DFT results

At the DFT-PBE level, monoclinic NbLiO3 (C2/m) shows a volume of 12.6 Å³/atom. When NbLiO3 (R3c) is measured, the volume is 10.62 Å³/atom (diffraction).
According to r²SCAN+D3(BJ)+SOC, orthorhombic Zn5Pt5Sr2 (Amm2) (remark: doubtful: it includes the strain energy of another functional's geometry) has a formation energy of -0.65 eV/atom.
At the SevenNet-0 (machine-learned potential) level, tetragonal Pb4HgPt (I422) (remark: without LO-TO splitting) shows a highest zone-center phonon of 123 cm-1.
At the DFT-r2SCAN level, tetragonal GaPO4 (I-4) (remark: doubtful) shows a hole mass (harmonic mean over directions) of 4.495 m_e.
At the DFT-PBE level, theta-Al2O3 (ε = +1% along [010], all other strain components zero) (remark: without LO-TO splitting) shows a highest zone-center phonon of 797 cm-1. Experimentally, unstrained Al2O3 (corundum, R-3c) has a highest zone-centre phonon of 751 cm⁻¹ (ceramic, Raman backscattering).
According to MACE-MPA-0 (machine-learned potential), cubic NbFeCaSrO6 (F-43m) has a volume of 12.9 Å³/atom.
At the DFT-r2SCAN level, monoclinic ordered Ta0.25Nb0.75As0.5P0.5 (Cm) (+2% biaxial strain parallel to (001)) (remark: doubtful) shows a density of states within about 0.2 eV of the Fermi level of 0.143 states/eV per atom.
At the DFT-PBE level, hexagonal ordered Hf0.5Zr0.5Ni3 (P-6m2) (uniaxial strain ε = +3% along [11-20]) shows a lattice constant a of 5.297 Å, a lattice constant c of 4.269 Å, a density of 9.763 g/cm³, a mean distance to the nearest neighbour of 2.530 Å, a shortest distance from Ni to its first shell of neighbours of 2.485 Å and a longest distance from Ni to its first shell of neighbours of 2.942 Å.